Simulation summary

At the r2SCAN level, titanium hydride (Ti4H3) (I-43d) shows a volume of 11.1 Å³ per atom. At the r2SCAN level, the Sr-In compound Sr2In (P6_3/mmc) shows a volume of 38.2 Å³ per atom. At the r²SCAN+rVV10 level, potassium tungsten selenide (KW3Se9) (P1) shows a volume of 24.4 Å³ per atom. According to r²SCAN+rVV10, HgTeO3 (Aem2) has a volume of 14.7 Å³ per atom. According to r²SCAN+rVV10, LiHS (Ama2) has a volume of 15.4 Å³ per atom. In experiments on LiHS (Ama2), the volume is 15.90 Å³/atom (diffraction). According to r2SCAN, ScMo2B4 (Immm) has a volume of 10.0 Å³ per atom. According to PBEsol, the Cs-Pd-Pb compound CsPdPb (P2_1/m) has a volume of 34.4 Å³ per atom. According to r2SCAN, the Ti-V-Fe-Al compound Ti2VFe4Al (P4/mmm) has a volume of 12.0 Å³ per atom. At the PBEsol level, ThCoAl (C2/m) shows a volume of 19.0 Å³ per atom. At the optB86b-vdW level, TlGe3TeI5 (P3m1) shows a volume of 34.8 Å³ per atom. At the r²SCAN+rVV10 level, rubidium sodium gold antimonide (Rb2NaAu3Sb2) (R-3m) shows a volume of 30.8 Å³ per atom. At the r2SCAN level, W2ZnLa2Ba2O12 (R-3) shows a volume of 13.5 Å³ per atom. At the r2SCAN level, yttrium zinc aluminum silicide (YZnAlSi) (Pmmm) shows a volume of 18.2 Å³ per atom. According to r²SCAN+rVV10, the Zr-Bi compound ZrBi (Pm-3m) has a volume of 23.9 Å³ per atom. Experimentally, ZrBi (Cmcm) has a volume of 24.80 Å³/atom (293 K, diffraction). According to r2SCAN, dolomite (CaMgC2O6) has a volume of 10.6 Å³ per atom. As measured, it has a volume of 10.71 Å³/atom (diffraction). According to r2SCAN, the Sr-Mg-Cu-Tl compound Sr3Mg3CuTl2 (P-62m) has a volume of 29.3 Å³ per atom. According to r2SCAN, lithium calcium manganese hydride (LiCa2MnH6) (Fm-3m) has a volume of 9.0 Å³ per atom. At the HSE06 level, barium bismuth protactinium oxide (Ba2BiPaO6) (P2_1/c) shows a volume of 17.3 Å³ per atom. According to r²SCAN+rVV10, KGeH3 (Cm) has a volume of 17.5 Å³ per atom. According to r²SCAN+rVV10, Th2Sb2AsS (P2_1/m) has a volume of 25.7 Å³ per atom. At the r2SCAN level, rock-salt ZrAs shows a volume of 20.3 Å³ per atom. When ZrAs (P63/mmc) is measured, the volume is 20.16 Å³/atom (diffraction). At the r²SCAN+D4 level, Hg2AsBr (Pmma) shows a volume of 30.8 Å³ per atom. At the r²SCAN+rVV10 level, potassium thallium oxide (KTlO2) (R-3m) shows a volume of 15.5 Å³ per atom. According to r2SCAN, lithium bismuth oxide (LiBiO3) (R-3) has a volume of 12.4 Å³ per atom. At the r²SCAN+rVV10 level, SrC4O4 (P4/m) shows a volume of 12.9 Å³ per atom. According to r2SCAN, zinc beryllium fluoride (ZnBe2F6) (C2) has a volume of 12.3 Å³ per atom. According to r2SCAN, Ge2O3Te (Ima2) has a volume of 22.3 Å³ per atom. At the r²SCAN+rVV10 level, K2P3 (Fmmm) shows a volume of 28.0 Å³ per atom. According to r2SCAN, the Re-Rh compound ReRh2 (Cmcm) has a volume of 13.9 Å³ per atom. At the r2SCAN level, molybdenum technetium aluminum boride (MoTc3AlB4) (Pmm2) shows a volume of 10.3 Å³ per atom. According to r²SCAN+rVV10, the Cu-Hg compound CuHg2 (P4/mmm) has a volume of 20.0 Å³ per atom. According to PBEsol, HfOsAs (P-62m) has a volume of 16.0 Å³ per atom.